{"compound": "SiWO5", "space_group": "I4mm, No. 107", "method": "HSE03", "calculated VBM–CBM gap [eV]": 2.78}
{"compound": "Ag2S (silver sulfide)", "space_group": "Cmcm, No. 63", "system": "biaxially strained by -0.8% in the (001) plane", "method": "PET-MAD-S 1.6 (machine-learned potential)", "atomic volume [A^3/atom]": 20.2, "observed": "unstrained Ag2S (P21/c): volume 18.90 Å³/atom (diffraction)"}
{"compound": "half-Heusler YNiSb", "method": "GW (G₀W₀@PBE)", "calculated VBM–CBM gap [eV]": 0.86}
{"compound": "Co3S4", "space_group": "Fd-3m", "system": "+1.5% biaxial strain in the (110) plane, other dimensions held", "method": "DFT-PBE", "near-Fermi-level density of states (DOS, window half-width ≈ 0.4 eV) [states/eV per atom]": 0.704, "half-trace of the in-plane stress tensor (compression negative) [GPa]": 4.223}
{"compound": "ordered Ge0.5Si2.5N4", "space_group": "I-4, No. 82", "method": "GLLB-SC", "remark": "doubtful", "directionally averaged hole effective mass (harmonic mean) [m_0]": 1.429}
{"compound": "ordered GeS0.375Se0.5Te0.125", "space_group": "Pm, No. 6", "system": "sheared by +1.5% between the [001] and [010] axes", "method": "rev-vdW-DF2", "directionally averaged hole effective mass (harmonic mean) [m_0]": 0.461, "strain energy E_s [meV/atom]": 0.222, "shear stress [GPa]": 0.200}
{"compound": "HfWN2 (hafnium tungsten nitride)", "space_group": "P-6, No. 174", "method": "MS2", "remark": "doubtful: it includes the strain energy of another functional's geometry", "heat of formation [eV per atom]": -1.12}
{"compound": "Hf3ZrO8", "space_group": "Pmm2", "system": "+1.2% biaxial strain in the (100) plane", "method": "DFT-PBE", "unit-cell edge length a [Å]": 3.564, "lattice parameter b [Å]": 7.280, "cell parameter along the c axis [Å]": 5.305, "crystallographic density D_x [g cm⁻³]": 9.105, "average nearest-neighbour interatomic distance [Å]": 2.061, "min. Zr–1NN distance [Å]": 2.063}